At the GW (G0W0 from PBE) level, beta-TeO<sub>3</sub> shows a calculated bandgap energy of 2.77 eV. As measured, TeO3 (R-3c) has an optical gap of 3.1 eV (at an unstated temperature, by diffuse reflectance). According to HSE06, Ti<sub>2</sub>WVO<sub>8</sub> (space group Cmmm) (remark: not the ground state) has a calculated bandgap energy of 0.00 eV. According to PBE, SrTiO<sub>3</sub> (space group Amm2) (-1% isotropic strain within the (010) plane) has a calculated bandgap energy of 1.99 eV. In the lab, SrTiO3 (perovskite) shows a band gap of 3.2 eV (n-type anode, band-gap light photon energy). At the WC level, Pb<sub>2</sub>SnTiO<sub>6</sub> (space group Amm2) (-0.5% isotropic strain within the (001) plane) shows a calculated bandgap energy of 2.02 eV.